{"formula": "orthorhombic Ba4O8RhSb", "sg": "Cmmm", "case": "V_Ba center, 4j, frac. coords. 0 0.14 0.5", "xc": "r2SCAN with HSE06 band edges", "remark": "further charges may be stable", "number of unpaired electrons (q = -1)": 1, "number of unpaired electrons (q = -2)": 0.00}
{"formula": "BaMgO2", "sg": "Cmcm", "case": "Ba on Mg's site", "xc": "r2SCAN with HSE06 band edges", "FWHM at room temperature of the luminescence from electron capture by a centre of charge +1 [eV]": 0.56}
{"formula": "A15 V3Si", "sg": "Pm-3n", "case": "(100) surface, ending in V over V2Si", "measured": "V3Si (A15 (beta-tungsten structure), Pm-3n): work function = 4.4 eV ((001) face, previous measurement quoted)", "xc": "DFT-r2SCAN", "work function Φ [eV]": 3.53}
{"formula": "orthorhombic O16Sn7Ti", "sg": "Immm", "xc": "DFT-r2SCAN", "shortest Ti–O bond length [Å]": 1.98, "shortest Sn–O bond length [Å]": 2.04}
{"formula": "C49 Si2Zr", "case": "Al in dilute solid solution", "xc": "DFT-r2SCAN", "remark": "it replaces Si; with a chemical potential of -0.01 eV for the replaced atom", "heat of solution ΔH_sol from the pure element [eV]": -0.09}
{"formula": "perovskite CaO3Sn", "case": "H_i center", "xc": "r2SCAN with HSE06 band edges", "(0/+1) thermodynamic transition level above the valence band edge [eV]": 4.16, "(0/+1) thermodynamic transition level below the conduction band edge [eV]": 0.02}
{"formula": "YCu7O12", "sg": "Im-3", "case": "(110) surface, ending in half a plane of O over O, from the bulk band edges", "xc": "DFT-r2SCAN", "CBM depth below vacuum [eV]": 5.77}
{"formula": "Rh2O3", "sg": "Pbcn", "case": "C on O's site, site 4c at 0 0.55 0.25", "xc": "r2SCAN with HSE06 band edges", "remark": "further charges may be stable", "zero-phonon line (ZPL) for hole capture at q = -1 [eV]": 1.47, "relaxation energy for hole capture in charge state -1 [eV]": 0.25, "avg. phonon energy (h⁺ capture at q = -1) [meV]": 46, "Huang–Rhys factor (lower bound) for hole capture in the -1 charge state": 5.4, "classical hole capture barrier (q = -1) [eV]": 1.50, "emission peak energy for radiative hole capture in charge state -1 [eV]": 1.22}
{"formula": "tetragonal Ag2Y", "sg": "I4/mmm", "case": "(110) surface, terminated by Ag2Y over Ag2Y", "xc": "DFT-r2SCAN", "outward displacement of the outermost Y atoms relative to the slab centre [Å]": 0.10, "outward displacement of the outermost Ag atoms relative to the slab centre [Å]": -0.12}
{"formula": "orthorhombic Bi2GeO5", "sg": "Cmc2_1", "case": "V_Bi center", "xc": "r2SCAN with HSE06 band edges", "remark": "further charges may be stable", "number of unpaired electrons (q = +3)": 2, "number of unpaired electrons (q = +2)": 1, "number of unpaired electrons (q = +1)": 2, "number of unpaired electrons (q = -3)": 0.00}
{"formula": "Mo0.25Sn0.75O2", "sg": "P42/mnm", "case": "random alloy", "xc": "DFT-HSE06", "calculated bandgap [eV]": 1.30}
{"formula": "cubic O3Y2", "case": "Ca_Y–N_O pair", "xc": "DFT-HSE06", "pairing energy (> 0 is attractive) for Ca_Y^{-1} + N_O^{+4} ⇌ (Ca_Y-N_O)^{+3} [eV]": 1.71, "pairing energy (> 0 is attractive) for Ca_Y^{-1} + N_O^{+3} ⇌ (Ca_Y-N_O)^{+2} [eV]": 1.65, "pairing energy (> 0 is attractive) for Ca_Y^{-1} + N_O^{+2} ⇌ (Ca_Y-N_O)^{+1} [eV]": 0.77, "pairing energy (> 0 is attractive) for Ca_Y^{-1} + N_O^{0} ⇌ (Ca_Y-N_O)^{-1} [eV]": 0.03, "pairing energy (> 0 is attractive) for Ca_Y^{-1} + N_O^{-1} ⇌ (Ca_Y-N_O)^{-2} [eV]": -0.58}
{"formula": "AgPtF5", "sg": "C2/c", "case": "(010) surface, ending in 2 F over Ag, from the bulk band edges", "xc": "DFT-r2SCAN", "CBM depth below vacuum [eV]": 6.69}
{"formula": "rhombohedral Al9Sr5", "sg": "R-3m", "case": "(0001) surface, terminated by Sr over Al", "xc": "DFT-r2SCAN", "work function Φ [eV]": 2.26}
{"formula": "La3Rh4Ga2Si2", "sg": "Immm", "case": "(001) surface, ending in Ga over Rh", "xc": "DFT-r2SCAN", "work function Φ [eV]": 3.94}
{"formula": "delafossite YCuO2", "sg": "R-3m", "case": "(01-12) surface, ending in O over YCu, from the bulk band edges", "xc": "DFT-r2SCAN", "CBM depth below vacuum [eV]": 1.80}
{"formula": "Ga0.633Au0.367Sb", "sg": "F-43m", "case": "random solid solution", "xc": "r2SCAN+rVV10", "remark": "Its Au was calculated without spin, though such an ion may have a moment. In our three tests the state with spin was the lower, so these values may be a wrong state's", "cell volume per atom [A^3/atom]": 28.5}
{"formula": "CuAsO2", "sg": "P-1", "xc": "r2SCAN+rVV10", "layer thickness z_max − z_min from atomic coordinates [Å]": 1.56, "repeat distance per layer in the bulk [Å]": 3.67, "closest interlayer contact distance [Å]": 3.08}
{"formula": "monoclinic Al7N8Y", "sg": "Cm", "case": "Mg_Y center", "xc": "r2SCAN with HSE06 band edges", "remark": "further charges may be stable; Its formation energy is below zero at every Fermi level, so either the crystal takes up this defect in bulk, or a competing phase that would limit it isn't listed", "ZPL position for electron capture by a center of charge 0 [eV]": 3.64, "lattice relaxation energy for electron capture by the 0 charge state [eV]": 0.68, "average phonon energy for electron capture in charge state 0 [meV]": 74, "Huang–Rhys factor S (lower bound, electron capture, q = 0)": 9.2, "classical electron capture barrier for charge state 0 [eV]": 3.21, "photoluminescence peak energy for radiative recombination of a conduction-band electron with the defect in charge state 0 [eV]": 2.96}
{"formula": "orthorhombic AsSc5Se4", "sg": "Immm", "case": "(011) surface, terminated by Se over Sc, Se, Sc, Se, Sc and Se", "xc": "DFT-r2SCAN", "work function Φ [eV]": 3.68}
{"formula": "In8IrO8", "sg": "Fm-3m", "case": "(110) surface, ending in 2 In over 2 O", "xc": "DFT-r2SCAN", "surface energy σ [J m-2]": 0.80}
{"formula": "Ti6O2N", "sg": "P-31m", "xc": "DFT-r2SCAN", "shortest Ti–N bond length [Å]": 2.06, "shortest Ti–O bond length [Å]": 2.11}
{"formula": "rynersonite (CaO6Ta2)", "case": "V_Ta^{0} center, tantalum-rich environment", "xc": "DFT-r2SCAN", "defect formation energy without geometry optimisation [eV]": 20.00, "ΔM_net [Bohr magnetons]": 1}
{"formula": "orthorhombic Fe4O5", "sg": "Cmcm", "case": "(130) surface, terminated by half a plane of FeO over FeO, O, Fe, O, FeO and FeO", "xc": "r2SCAN+U", "outward displacement of the outermost Fe atoms relative to the slab centre [Å]": -0.29, "outward displacement of the outermost O atoms relative to the slab centre [Å]": -0.04}